Calculated properties

ZrSe2 (P63mc, No. 186), two-dimensional crystal, thickness of 2 layers by LDA (VWN) => theoretical smallest direct gap 0.986 eV; vs observed: bulk ZrSe2 (P-3m1): smallest direct gap 1.61 eV
MgSc2Ni (P4/mmm), (110) surface, 4.5 Å film by r2SCAN+rVV10 => surface energy 1.29 J/m2
Cs3ClBr2 (P-3m1, No. 164) by PET-MAD-S 1.6+D3(BJ) (machine-learned potential) => elastic constant C44 10.82 GPa, Poisson's ratio (Hill average) 0.308, longitudinal speed of sound in a polycrystal 2.382 km/s, transverse speed of sound in a polycrystal 1.256 km/s, elastic Debye temperature 117.1 K
Pt5Fe2Ge (Pbam, No. 55), Al-on-Ge substitution (AlGe), substituted fraction x = 1/4 by r²SCAN => density of states within about 0.4 eV of the Fermi level 0.701 states/eV per atom, net spin moment of the cell 0.000 μB, largest spin moment on one atom 3.366 μB
VCrRu2 (P4/mmm) by PBEsol => net moment 0.62 μB/atom
Sr2AuCu (P21/m), (010) surface, 8.9 Å film by vdW-DF => surface energy 0.74 J/m2
ZnHgO2 (110) surface (I-42d, No. 122), 3.5 Å thick film by PBEsol => electron affinity 4.45 eV
Si5Ge3Sn2 (Imm2, No. 44), neutral Sn vacancy (VSn) (next to 2 Ge and 2 Si), 30-site supercell, all Δμ = 0 relative to the elemental phases by LDA (remark: doubtful: it includes the strain energy of another functional's geometry) => defect formation energy 2.68 eV